* Nb4W3 (P1): r2SCAN+SOC density of states within about 0.4 eV of the Fermi level 0.782 states/eV per atom
* MgZn3S4 (Cm): LDA calculated widest gap near the Fermi level 2.140 eV, calculated gap between filled and empty levels 2.140 eV [observed: Zn0.75Mg0.25S (alloy, P63mc): band gap = 3.95 eV (film, 300 K, optical transmission)]
* TiNbMo2 (Fm-3m), (110) surface, 6.7 Å film: PBEsol surface energy 2.64 J/m2
* PtAg<sub>3</sub>HgCu<sub>3</sub> (Pmmm): PBEsol formation energy 0.06 eV/atom
* RbMnCl<sub>2</sub>Br (I4/mcm), neutral missing Mn atom, 40-atom supercell: r2SCAN mean outward shift of the defect site's first shell of neighbours 0.162 Å, largest shift of a host atom 0.362 Å
* Ti<sub>4</sub>GaC<sub>2</sub>Se (P-6m2), vanadium substituting for Ti (site 2 of 2), site fraction 1/16: r2SCAN lattice constant a 3.161 Å, lattice constant c 12.41 Å, mean distance from the doped site to its 3 nearest neighbours 2.061 Å, change in volume per atom -0.940 %
* TaSnSe<sub>2</sub> (P6<sub>3</sub>/mmc), (11-20)-oriented surface, film 5.1 angstroms in thickness: PBEsol surface energy 0.98 J/m2
* TaO<sub>2</sub>I (Cmcm), two-dimensional crystal, 2-layer: TASK electron effective mass 0.33 m_e
* CoNiAuCuN (Pmmm): LDA calculated band gap 0.00 eV
* TiSiO4 (F-43m), V substituting for Si, 1 in 4: PBEsol net spin moment of the cell 0.999 μB, largest spin moment on one atom 0.708 μB
* Mg<sub>4</sub>PtPdGe<sub>2</sub> (P-6m2), (11-20)-oriented surface, film 4.4 angstroms in thickness: optB88-vdW work function 3.71 eV
* Ba<sub>3</sub>Pd<sub>2</sub>Zn<sub>4</sub> (C2/m), Ni substituting for Zn (next to 1 Pd and 2 Zn), site fraction 1/12: HSE06 density of states within about 0.4 eV of the Fermi level 0.502 states/eV per atom
* α-molybdenum diboride (P6/mmm): r2SCAN density of states within about 0.4 eV of the Fermi level 0.470 states/eV per atom
* Rb2MgHF3 (Immm): LDA hole mass (harmonic mean over directions) 2.105 m_e
* Ca<sub>4</sub>Bi<sub>6</sub>O<sub>13</sub> (Pm), Na substituting for Ca, site fraction 1/8: PBEsol (remark: doubtful: the moment doesn't fit the electron count, so bands are partly filled on this k-mesh) net spin moment of the cell 0.729 μB, largest spin moment on one atom 0.080 μB
* GaAl3PSb3 (R3m), neutral Al vacancy (site 2 of 3), 32-atom cell: r2SCAN mean outward shift of the defect site's first shell of neighbours -0.150 Å, largest shift of a host atom 0.269 Å